First-principles data

At the WC level, HgCu2Bi (Pmmn) shows a formation energy of 0.19 eV per atom. According to HSE06, Ir2AsPO8 (Imm2) has a net magnetic moment of 0.00 μB per atom. At the LDA level, NaInP2Se3S3 (P1) shows a hole mass (harmonic mean over directions) of 1.520 m_e. At the MACE-MPA-0 (machine-learned potential) level, ScAlTa2O8 (P2/m) shows a volume of 11.4 Å³ per atom. According to r²SCAN, Ta10CoIr (C2/m) has a density of states within about 0.4 eV of the Fermi level of 0.694 states/eV per atom, a spin polarisation near the Fermi level of 4.37 %, a highest zone-centre vibration of the computed cell of 198.5 cm⁻¹, a largest spin moment on one atom of 1.452 μB and an energy of mixing from Ta5Ir and Ta5Co in the Cmmm structure of 3.012 meV/atom. According to r2SCAN+D3(BJ), AgBS2 (C2/c) ((001) biaxial strain, ε = -1%) (remark: doubtful: it relaxed to a cell whose proportions differ from the given one's by over 8%) has a lowest optical phonon at the zone centre (negative if imaginary) of 12.72 cm⁻¹. According to EAM (force field), TiMoNi (Fmmm) has a shear modulus (Hill average) of 77.67 GPa, a Young's modulus (Hill average) of 202.9 GPa, a Poisson's ratio (Hill average) of 0.306, a longitudinal speed of sound in a polycrystal of 6.047 km/s, a transverse speed of sound in a polycrystal of 3.197 km/s and an elastic Debye temperature of 433.8 K. At the PBEsol level, La4Ti3O12 (R-3) ((0001) biaxial strain, ε = +1.5%) shows an energy relative to the unstrained cell of 5.678 meV/atom and a mean in-plane stress, positive in tension of 4.963 GPa. At the PET-OMat-S (machine-learned potential) level, VMo5 (Cmmm) shows a volume of 15.4 Å³ per atom. According to PET-OMat-S (machine-learned potential), Zn7S4Te3 (R3m) has a volume of 24.0 Å³ per atom. At the r²SCAN level, MgPd5 (Cmmm) shows a longest distance from Pd to its first shell of neighbours of 2.800 Å. At the r2SCANh level, SrNiCl6 (R-3m) shows a volume of 24.6 Å³ per atom. According to HSE06, CGe2Si5 (I-42m) has a volume of 17.6 Å³ per atom. At the optB88-vdW level, SrIn5Pd2 (Immm) shows a density of states within about 0.4 eV of the Fermi level of 0.367 states/eV per atom. At the optPBE-vdW level, ordered Hf0.5Zr0.5S1.5Se0.5 (Pm) shows a volume of 24.2 Å³ per atom. According to r2SCAN+SOC, Cu6SnWSe4S4 (Imm2) ((010) biaxial strain, ε = +1.6%) has a computed smallest direct gap of 0.455 eV. At the SevenNet-l3i5 (machine-learned potential) level, Co4Rh (I4/m) shows a bulk modulus of 209 GPa. According to HSE06, RbLaSnBr6 (P312) has a computed band gap of 4.30 eV. At the GFN1-xTB (tight binding) level, SnSi6C (P-42m) (-2.4% biaxial strain in the (001) plane) shows an energy relative to the unstrained cell of 9.590 meV/atom and a mean in-plane stress, positive in tension of -3.261 GPa. According to PET-OMat-S (machine-learned potential), HfIr2Si2 (I4/mmm) has an elastic constant C44 of 64.56 GPa, a Poisson's ratio (Hill average) of 0.325, a longitudinal speed of sound in a polycrystal of 4.905 km/s, a transverse speed of sound in a polycrystal of 2.495 km/s and an elastic Debye temperature of 332.9 K. According to r²SCAN, MgSc2Ga (P4/mmm) has a lowest optical phonon at the zone centre (negative if imaginary) of 127.5 cm⁻¹. At the HSE06 level, A15 V3Si (Pm-3n) shows a computed band gap of 0.00 eV. In experiments on it, the band gap is 0 eV (a metal, no gap). According to optB88-vdW, TaCu5 (Cmmm) (remark: doubtful: it includes the strain energy of another functional's geometry) has a formation energy of 0.17 eV per atom. According to PET-MAD-S 1.6 (machine-learned potential), LiH (R3m) ((0001) biaxial strain, ε = -4.5%) has a volume of 7.3 Å³ per atom. As measured, unstrained LiH (Fm-3m) has a volume of 8.16 Å³/atom (diffraction). According to r2SCAN+rVV10, BaCaZnSn (F-43m) (remark: doubtful: the gap is so narrow that the bands may be crossed or inverted) has a computed band gap of 0.12 eV. According to MEAM (force field), hcp Pb (starting from the C2/m structure) has a volume of 30.3 Å³ per atom. As measured, it has a volume of 29.31 Å³/atom (diffraction). According to PBEsol, ordered Ir2PdIn2.5Ga0.5 (I4/mmm) has a computed band gap of 0.00 eV. According to EAM (force field), PtAu2Cu9 (P-3m1) has a shear modulus (Hill average) of 31.91 GPa, a Young's modulus (Hill average) of 86.53 GPa, an elastic constant C11 of 162.8 GPa, an elastic constant C12 of 76.23 GPa, an elastic constant C13 of 60.55 GPa and an elastic constant C33 of 179.3 GPa. At the PET-OMAD-S (machine-learned potential) level, half-Heusler ScPtBi shows a shear modulus (Hill average) of 47.18 GPa, a Young's modulus (Hill average) of 123.0 GPa, an elastic constant C11 of 156.2 GPa, an elastic constant C12 of 77.97 GPa, an elastic constant C44 of 53.46 GPa and a highest zone-centre vibration of the computed cell of 224.0 cm⁻¹. At the r²SCAN level, ordered In0.4Al0.6As0.6P0.4 (Imm2) (at 2 GPa) shows a lowest optical phonon at the zone centre (negative if imaginary) of 54.73 cm⁻¹, a mean electronic relative permittivity of 8.756 and a long-wavelength refractive index (mean over directions) of 2.959. At the HSE06 level, Cd3Zn2STe4 (Cm) (-3.6% biaxial strain in the (010) plane) shows a lowest optical phonon at the zone centre (negative if imaginary) of 32.31 cm⁻¹. At the PBEsol level, pyrochlore Lu2Ti2O7 (at 1.5 GPa) shows a mean electronic relative permittivity of 6.091, a long-wavelength refractive index (mean over directions) of 2.468 and a birefringence (extraordinary less ordinary index) of 0.000.